First-principles data

We ran hybrid DFT (HSE06) on hexagonal diamond Si [P63/mmc] (+0.75% biaxial strain in the (0001) plane) and found that its calculated band gap is 0.99 eV. Experiment gives unstrained Si (4-layer polytype, P63/mmc) a band gap of 1.2 eV (optical transmission).
When MgPd2Ti [Immm, orthorhombic] is calculated with hybrid DFT (HSE06), the calculated band gap is 0.00 eV.
We ran evGW0@PBEsol on BeHSbSr [P3m1, trigonal] and found that its calculated band gap is 2.18 eV.
We ran hybrid DFT (HSE06) on CaPbTe2 [R-3m, rhombohedral] and found that its calculated band gap is 2.04 eV.
When In2Pd [I4/mcm, tetragonal] is calculated with r2SCAN+rVV10, the calculated band gap is 0.00 eV.
We ran DFT (LDA) on B2InLuO6 [R-3, rhombohedral] and found that its calculated band gap is 4.00 eV.
When PtCuAl2 [I4/mmm] is calculated with hybrid DFT (HSE06), the calculated band gap is 0.00 eV.
We ran hybrid DFT (HSE06) on Si2GeSn [Fmm2] (at 1 GPa) and found that its calculated band gap is 0.40 eV.